At the HSE level, 2H-tungsten telluride shows a computed lowest direct band-gap energy E_dir of 1.344 eV. Experiment gives Cd0.5Zn0.5S0.5Se0.5 (wurtzite, P63mc) a band gap of 2.45 eV (film, 300 K, optical transmission). According to LDA, CdZnSSe in P3m1 (-1.2% uniaxial strain parallel to [0001]) has a computed lowest direct band-gap energy E_dir of 1.136 eV.